Calculated properties

We ran HSE on ordered In0.5Al0.5P in #156 and found that its theoretical band gap E_g is 2.20 eV. Experiment gives In0.5Al0.5P (alloy, F-43m) a smallest direct gap of 2.69 eV (film, 5 K). We ran HISS+SOC on In2Al5As5Bi2 in #160 (remark: doubtful: the gap is so narrow that the bands may be crossed or inverted) and found that its theoretical band gap E_g is 0.12 eV. When CsScSe2 in #166 (cell parameters taken from CsScS2) is calculated with GW (G0W0@r2SCAN), the theoretical band gap E_g is 2.41 eV. We ran HSEsol on ordered Fe3Al0.5Ga0.5Si2 in #139 (-1.5% uniaxial deformation along [001]) and found that its theoretical band gap E_g is 0.00 eV. When LuWO4 in P2/c (at 15 GPa) is calculated with HSE (remark: doubtful: the run may have ended in a false, metastable or unconverged electronic or spin state), the theoretical band gap E_g is 0.00 eV. We ran HSE on K4NiP2S8 in #2 and found that its theoretical band gap E_g is 3.08 eV. When ordered YAl0.5In0.5Br4 in #2 is calculated with GW (G0W0@r2SCAN), the theoretical band gap E_g is 3.42 eV. We ran r²SCAN on AlBAs2 in #115 (+0.75% biaxial strain parallel to (001)) and found that its theoretical band gap E_g is 0.82 eV. When WMoRu3Rh3 in Amm2 is calculated with HSE, the theoretical band gap E_g is 0.00 eV. When MgZn2O3 in #156 (at a pressure of 5 GPa) is calculated with HSE, the theoretical band gap E_g is 3.07 eV. In the lab, MgZn2O3 (alloy, P63mc) shows a band gap of 3.99 eV (film, optical transmission). We ran HSE on TiGeSi in #12 and found that its theoretical band gap E_g is 0.00 eV. We ran WC on SrAlO3 in #221 (applied [110]–[001] shear of +3%) and found that its theoretical band gap E_g is 0.00 eV. When YVS4 in I41/a is calculated with HSE, the theoretical band gap E_g is 1.34 eV. When magnesium germanium nitride in #8 is calculated with r2SCAN0, the theoretical band gap E_g is 3.78 eV. In experiments on MgGeN2 (Pna21), the band gap is 4.28 eV (film, optical transmittance). We ran GGA-PBEsol on RbNbO3 in R3m and found that its theoretical band gap E_g is 2.39 eV. We ran HSEsol on ZnGa3Y4 in Imm2 and found that its theoretical band gap E_g is 0.00 eV.